DFT results

At the PBE+U level, Cd4MnO5 in C2/m shows a largest atomic spin magnetic moment of 4.610 Bohr magnetons. According to DFT (PBE), monoclinic MnZnTe2 in Cm (+0.75% biaxial strain in the (010) plane) has a largest atomic spin magnetic moment of 4.043 Bohr magnetons, a strain energy per atom of 0.598 meV/atom and a mean in-plane stress σ_∥ (positive = tensile) of 0.534 GPa. According to DFT (PBEsol), orthorhombic Cu2FeSiTe4 in Fmm2 (-0.8% biaxial strain in the (001) plane) has a largest atomic spin magnetic moment of 2.735 Bohr magnetons, a strain energy per atom of 0.730 meV/atom and a mean in-plane stress σ_∥ (positive = tensile) of -0.566 GPa. At the DFT (r2SCAN) level, monoclinic Sc2BiCoO6 in Cc shows a largest atomic spin magnetic moment of 2.940 Bohr magnetons. According to DFT (PBE), V2Cu2Al3Ge5 in Cmcm has a largest atomic spin magnetic moment of 0.000 Bohr magnetons. At the DFT (r2SCAN) level, tetragonal Li3MnO3 in P4_2/mnm shows a largest atomic spin magnetic moment of 3.650 Bohr magnetons. According to PBE+U, monoclinic MnCoGe2O6 in C2/c has a largest atomic spin magnetic moment of 4.630 Bohr magnetons. According to DFT (PBEsol), monoclinic Hf2TiVO8 in Cm (+3.6% biaxial strain in the (001) plane, other dimensions held) has a largest atomic spin magnetic moment of 0.978 Bohr magnetons and a mean in-plane stress σ_∥ (positive = tensile) of 8.862 GPa. At the PBE+U level, monoclinic Ni2Ag2F7 in C2/m shows a largest atomic spin magnetic moment of 1.840 Bohr magnetons. At the DFT (PBE) level, orthorhombic Sr2Co5B4 in Fmmm shows a largest atomic spin magnetic moment of 0.000 Bohr magnetons. At the SCAN level, thortveitite-type manganese pyrovanadate (+1.2% uniaxial strain along [010]) shows a largest atomic spin magnetic moment of 4.349 Bohr magnetons. In the lab, unstrained Mn2V2O7 (alpha, triclinic, P-1) shows an ordered moment of 5.19 μB (single crystal, for Mn, 4 K, single-crystal neutron diffraction refinement). At the DFT (PBE) level, Fe3AuSi6 in R-3m shows a largest atomic spin magnetic moment of 0.000 Bohr magnetons. According to DFT (r2SCAN), triclinic CsCoAs3O9 in P1 has a largest atomic spin magnetic moment of 2.720 Bohr magnetons. At the DFT (PBEsol) level, rhombohedral nickel oxide (NiO) in R-3m (+2.4% uniaxial strain along [0001]) shows a largest atomic spin magnetic moment of 1.264 Bohr magnetons, a strain energy per atom of 2.266 meV/atom and a uniaxial stress (tension positive) of 3.602 GPa. In experiments on unstrained NiO (rhombohedral, R-3m), the ordered moment is 2 μB (for Ni, neutron diffraction). According to DFT (r2SCAN), tetragonal Ba2RuCrO6 in I4/mmm has a largest atomic spin magnetic moment of 2.700 Bohr magnetons. According to DFT (PBEsol), trigonal ZrCr2N3 in P-3m1 (remark: doubtful) has a largest atomic spin magnetic moment of 2.074 Bohr magnetons.